Task: estimate the DFT (r2SCAN) result for the point defect C(N) (site 3 of 3) in HfTi4N5 (R-3m) (6.67% C).
Answer: lattice parameter a 3.047 Å, c 37.21 Å, avg. dopant–NN distance (6 neighbors) 2.115 Å and volume change per atom 0.435 %

Task: estimate the DFT (PBEsol) result for Ti2GaAs3 (P-6m2).
Answer: density of states N(E) averaged over approximately E_F ± 0.4 eV 0.497 states/eV per atom

Q: What does r2SCAN+rVV10 give for NaYS2 (R-3m)?
A: The calculated largest energy gap near the Fermi level is 2.680 eV and the calculated occupied-unoccupied gap is 2.680 eV.
In the lab, NaYS2 (R-3m) shows an optical gap of 4.01 eV (at room temperature, from photoluminescence excitation spectra, on an Eu-doped single crystal).

Task: estimate the DFT (r2SCAN) result for SnSi (R3m).
Answer: density of states N(E) averaged over approximately E_F ± 0.4 eV 0.162 states/eV per atom

Task: estimate the DFT (r2SCAN) result for the (10-10) facet of Ge3Si (P63mc) (7.0 Å film, hydrogen-capped).
Answer: electron affinity (EA) 3.48 eV

Task: estimate the DFT (PBE) result for α-Fe.
Answer: density of states N(E) averaged over approximately E_F ± 0.2 eV 0.965 states/eV per atom, average v_F 3.970 10⁵ m/s, spin polarisation in the vicinity of the Fermi level 45.85 % and maximum local spin moment 2.200 μ_B
As measured, it has an ordered moment of 2.2 μB (for Fe, neutron scattering).

Task: estimate the WC result for the (001) facet of CsSrBr3 (Pnma) (8.1 Å film).
Answer: ionisation energy 6.05 eV

Task: estimate the DFT (PBE) result for the (110) facet of YScN2 (P4/mmm) (4.7 Å film).
Answer: surface energy 0.90 J/m2

Q: What does DFT (r2SCAN) give for the (11-20) facet of Sn3CGe2 (P3m1) (6.2 Å film)?
A: The calculated E_g is 0.00 eV.

Task: estimate the rSCAN result for the (100) facet of BaLiTeF (P4/nmm) (4.5 Å film).
Answer: ionisation energy 5.05 eV

Task: estimate the MACE-MPA-0 (machine-learned potential) result for the (001) facet of Ti2NbN3 (Immm) (18.3 Å film).
Answer: surface energy 2.31 J/m2

Task: estimate the GLLB-SC result for the (110) facet of cubic CdSe (F-43m) (8.7 Å film).
Answer: calculated minimum direct band gap 2.554 eV
Experiment gives bulk CdSe (zincblende, F-43m) a band gap of 1.7 eV (300 K).

Q: What does rev-vdW-DF2 give for a sheet of NiSnO2Cl2 (Pmm2) (1 layer)?
A: The ΔH_f is -1.09 eV atom⁻¹.

Task: estimate the DFT (PBEsol) result for the (100) surface of RuO2 (P42/mnm) (4.5 Å film).
Answer: density of states N(E) averaged over approximately E_F ± 0.2 eV 0.937 states/eV per atom

Q: What does SevenNet-l3i5 (machine-learned potential) give for the (11-20) facet of Pb4S3Se (R-3m) (6.4 Å film)?
A: The surface energy is 0.50 J/m2.

Q: What does DFT (LDA) give for the point defect Sn(Mo) (site 1 of 2) in MoWN2 (P-6m2) (16.7% Sn)?
A: The density of states N(E) averaged over approximately E_F ± 0.4 eV is 0.476 states/eV per atom.

Task: estimate the DFT (PBE) result for the neutral point defect Vac(Sc) in ScHf2C3 (P-3m1) (24-atom cell).
Answer: density of states N(E) averaged over approximately E_F ± 0.4 eV 0.410 states/eV per atom

Task: estimate the DFT (r2SCAN) result for the point defect Mo(Hf) (next to 3 C and 3 N) in Hf2ZrCN2 (P3m1) (1 in 8).
Answer: substitutional energy 2.66 eV

Task: estimate the r2SCAN+D3(BJ) result for a freestanding sheet of WSSe (P-3m1) (2 layers).
Answer: cleavage energy E_cl 0.49 J/m2

Q: What does DFT (PBE) give for a sheet of In2Te2S (remark: doubtful: the cell and its end members may not have kept one structure)?
A: The mixing enthalpy ΔH_mix with respect to In2S3 and In2Te3 in the same 2D structure is 70.45 meV/atom.

Q: What does AM05 give for GaAl4As5 (Imm2)?
A: The calculated E_g is 1.35 eV.

Q: What does DFT (PBEsol) give for the (001) facet of wolframite-type MgWO4 (P2/c) (9.9 Å film)?
A: The surface energy is 1.23 J/m2.

Q: What does r2SCAN+D3(BJ) give for a sheet of 3R-MoS2 (R3m) (3 layers) (remark: doubtful)?
A: The ionisation energy is 5.43 eV.
Experiment gives MoS2 (2H monolayer, P63/mmc) an ionisation energy of 6.02 eV (monolayer, UPS).

Task: estimate the DFT (PBEsol) result for the point defect Cu(Co) (next to 4 Fe and 8 Ni) in MnFe2Co4Ni5 (Pmmm) (12.5% Cu).
Answer: density of states N(E) averaged over approximately E_F ± 0.4 eV 1.040 states/eV per atom, spin polarisation in the vicinity of the Fermi level -17.02 %, total magnetic moment per cell 30.63 μ_B and maximum local spin moment 2.709 μ_B